Simulation summary

| compound | space group | case | expt. | functional | result |
|---|---|---|---|---|---|
| orthorhombic barium mercury selenide (BaHgSe2) | Pmc21 | - | band gap = 1.56 eV (optical diffuse reflectance spectroscopy) | r²SCAN+rVV10 | computed min. direct gap 1.21 eV |
| cubic LiMgZrAl intermetallic | F-43m | (1 1 0) face | - | r2SCAN | vacuum work function 3.2 eV |
| half-Heusler MgPtSb | - | - | - | r²SCAN+rVV10 | net magnetization 0.0 μ_B/atom |
| tetragonal MgPtZn2 intermetallic | I4/mmm | - | - | r2SCAN | formation enthalpy -0.5 eV atom⁻¹ |
| cubic tantalum molybdenum nickel nitride (Ta3MoNi2N) | Fd-3m | - | - | r2SCAN | bulk modulus K 274 GPa |
| orthorhombic As4In3MgPSi | C222 | - | - | r2SCAN | bulk modulus K 62 GPa |
| Ir6InSn2B3 | P-62m | - | - | r2SCAN | formation enthalpy -0.3 eV atom⁻¹ |
| tetragonal strontium mercury molybdenum oxide (SrHgMo2O8) | I-4 | - | - | r²SCAN+rVV10 | computed E_gap 2.2 eV |